Simulation summary

Within PET-OMat-S (machine-learned potential), Hf2RuGe2 (P4/mbm) is found to have a heat of formation of -0.67 eV per atom.
Within DFT-PBEsol, Zn2Ga2N2SO (Pm) is found to have a heat of formation of -0.71 eV per atom.
C15 ScCo2 was studied in DFT-PBEsol, where its heat of formation equals -0.37 eV per atom. Measurements on ScCo2 (Fd-3m) find a formation enthalpy of -97.5 kJ/mol (give or take 0.022, by direct synthesis calorimetry).
Within DFT-HSE06, Pt5CdSi (P4/mmm) is found to have a heat of formation of -0.56 eV per atom.
NaAuTe2 (C2/m) was studied in MACE-MPA-0 (machine-learned potential) (remark: doubtful: it relaxed to a cell whose proportions differ from the given one's by over 8%), where its heat of formation equals -0.45 eV per atom.
Within rMS-RPBEl, NiPtSi4 (P21212) is found to have a heat of formation of -0.30 eV per atom.
MgCd2Hg2Se5 (R3m) was studied in PET-OMat-S+D3(BJ) (machine-learned potential), where its heat of formation equals -0.52 eV per atom.
Sn2TiSe3Te3 (Cm) was studied in DFT-HSE06 (remark: doubtful: it includes the strain energy of another functional's geometry), where its heat of formation equals -0.46 eV per atom.
Within DFT-HSE06, Pd5S (C2/m) is found to have a heat of formation of -0.16 eV per atom.
CsCdZn3As3 (Pmm2) was studied in PET-MAD-S 1.6 (machine-learned potential), where its heat of formation equals -0.38 eV per atom.
Within DFT-r2SCAN, SnHg4SeTe4 (I4/mmm) is found to have a heat of formation of -0.12 eV per atom.
Cr6InSi (Pm-3) was studied in DFT-PBEsol, where its heat of formation equals 0.02 eV per atom.
Within DFT-PBEsol, Fe3Zn2Sn (P-3m1) is found to have a heat of formation of 0.16 eV per atom.
ZrW2HfC4 (C2/m) was studied in SevenNet-0 (machine-learned potential), where its heat of formation equals -0.51 eV per atom.
ZrGe2O6 (P-31m) was studied in DFT-r2SCAN, where its heat of formation equals -2.49 eV per atom.
Sc6Ru3Pt2 (Immm) was studied in r2SCAN+SOC, where its heat of formation equals -0.83 eV per atom.
NbFePd4 (Cmmm) was studied in DFT-HSE06 (remark: doubtful: it includes the strain energy of another functional's geometry), where its heat of formation equals -0.39 eV per atom.
WTiSi2C4 (P3m1) (P3m1-ordered, unlike-pair fraction 30%) was studied in MS-B86bl (remark: doubtful: it includes the strain energy of another functional's geometry), where its heat of formation equals 0.11 eV per atom.
Within DFT-PBEsol, BeNa2GeS4 (I-4) is found to have a heat of formation of -0.90 eV per atom.
Sc2TaC2 (C2/c) was studied in AM05 (remark: doubtful: it includes the strain energy of another functional's geometry), where its heat of formation equals -0.61 eV per atom.
Zr8FeCoZn2 (I4/mmm) was studied in DFT-HSE06 (remark: doubtful), where its heat of formation equals -0.16 eV per atom.
Within DFT (LDA), PbBiTe3 (P21/m) (remark: doubtful: it includes the strain energy of another functional's geometry) is found to have a heat of formation of -0.18 eV per atom.
Within r2SCAN+rVV10, WIr4Ag3 (I4/mmm) is found to have a heat of formation of 0.34 eV per atom.
CdIrSn2 (Cmcm) was studied in DFT-HSE06 (remark: doubtful: it includes the strain energy of another functional's geometry), where its heat of formation equals -0.24 eV per atom.